## Ag₅CuSn₂ (space group No. 25)
MACE-MPA-0 (machine-learned potential) results
shear modulus (Hill average): 17.93 GPa
Young's modulus (Hill average): 49.46 GPa

## InCl₃, sheet
PET-OMAD-S (machine-learned potential) results
remark: without LO-TO splitting
top optical phonon: 287 cm⁻¹

## Ba₃TaTi₂O₉ (space group No. 123)
SevenNet-l3i5 (machine-learned potential) results
elastic constant C44: 89.86 GPa
Poisson's ratio (Hill average): 0.244
longitudinal speed of sound in a polycrystal: 6.089 km/s
transverse speed of sound in a polycrystal: 3.543 km/s
elastic Debye temperature: 490.3 K

## D019 WCo₃
PET-OMat-S (machine-learned potential) results
energy of formation: -0.10 eV per atom

## B2 CoAl (space group Pm-3m), +3% uniaxial strain along [111]
DFT (PBE) results
density of states within about 0.2 eV of the Fermi level: 0.431 states/eV per atom
mean Fermi velocity: 3.087 10⁵ m/s
energy relative to the unstrained cell: 10.06 meV/atom
uniaxial stress, positive in tension: 8.733 GPa

## ordered GaP₀.₄As₀.₄Sb₀.₂ (space group No. 44)
r2SCAN meta-GGA results
density: 4.958 g/cm³
mean distance to the nearest neighbour: 2.440 Å
lattice constant a: 4.015 Å
lattice constant b: 4.016 Å
lattice constant c: 28.34 Å
mean distance from the Ga site to its 4 nearest neighbours: 2.459 Å

## Ta₂MoVC₄ (space group No. 12), under biaxial strain of +2% in the (001) plane, other dimensions fixed
r2SCAN meta-GGA results
calculated band gap: 0.00 eV

## TmMg (space group Pm-3m)
PBE+D3+U results
net moment: 0.69 μB per atom

## Sb₂OS₂, sheet
LAK results
calculated band gap: 2.36 eV

## KLuHf₂Se₆ (space group No. 38)
r2SCAN meta-GGA results
hole mass (harmonic mean over directions): 0.721 m_e

## ordered Ga₀.₃₇₅Al₀.₆₂₅As (space group No. 156), biaxially strained by -2.4% in the (112̄0) plane
PET-MAD-S 1.6 (machine-learned potential) results
energy relative to the unstrained cell: 12.14 meV/atom
mean in-plane stress, positive in tension: -3.615 GPa

## Li₂PtOsO₆ (space group No. 148)
MACE-MPA-0 (machine-learned potential) results
remark: without LO-TO splitting
top optical phonon: 653 cm⁻¹

## Fe₂Ni₅ (space group No. 166), biaxially strained by +0.75% in the (112̄0) plane
r2SCAN meta-GGA results
net moment: 1.30 μB per atom

## O3-NaCoO₂ (space group No. 166)
HSEsol results
calculated band gap: 3.97 eV

## SrAl₂HfO₆ (space group No. 44), uniaxial strain ∥ [100]: -3%
DFT (PBE) results
calculated band gap: 4.10 eV

## IrTe2 (space group P-3m1), +2.25% uniaxial strain along [11-20], other dimensions held
PBE+D3(BJ) results
density of states within about 0.2 eV of the Fermi level: 0.585 states/eV per atom
mean Fermi velocity: 5.760 10⁵ m/s
energy relative to the unstrained cell: 5.037 meV/atom
uniaxial stress, positive in tension: 2.941 GPa

## ordered Ta₀.₅Nb₀.₅MnRu₂ (space group No. 166), under biaxial strain of -3% in the (0001) plane, other dimensions fixed
DFT (PBE) results
density of states within about 0.2 eV of the Fermi level: 0.727 states/eV per atom
spin polarisation near the Fermi level: 66.12 %
largest spin moment on one atom: 3.340 μB
energy relative to the unstrained cell: 48.65 meV/atom
mean in-plane stress, positive in tension: -18.60 GPa

## CdZnSSe (space group Pmm2), -1.6% biaxial strain in the (001) plane
Stillinger-Weber (force field) results
energy relative to the unstrained cell: 4.154 meV/atom
mean in-plane stress, positive in tension: -1.758 GPa

## SrPbSnTiO₆ (space group No. 82)
PET-OMat-S (machine-learned potential) results
volume: 13.1 Å³ per atom

## GeZrO₄ (space group No. 115), pressurized to 4 GPa
DFT (PBE) results
calculated smallest direct gap: 1.139 eV

## Zn2SnGeN4 (space group Pc), -0.75% uniaxial strain along [001]
DFT-LDA results
calculated band gap: 0.82 eV

## ordered GaP₀.₅As₀.₅ (space group No. 8), biaxially strained by +2.4% in the (010) plane
DFT (PBEsol) results
energy relative to the unstrained cell: 11.71 meV/atom
mean in-plane stress, positive in tension: 3.646 GPa

## CsCl-type MnRh
optB88-vdW results
elastic constant C44: 100.9 GPa
largest spin moment on one atom: 3.411 μB
Poisson's ratio (Hill average): 0.312
longitudinal speed of sound in a polycrystal: 5.567 km/s
transverse speed of sound in a polycrystal: 2.911 km/s
elastic Debye temperature: 404.0 K
experiment: MnRh (tetragonal CuAu (L1_0) type, P4/mmm): ordered moment 2.3 μB (for Mn, 77 K, neutron diffraction)

## cubic Rb₂SiF₆ (space group No. 225)
r2SCAN meta-GGA results
remark: without LO-TO splitting
top optical phonon: 726 cm⁻¹
experiment: highest zone-centre phonon 732 cm⁻¹ (powder, infrared absorption in Nujol mull)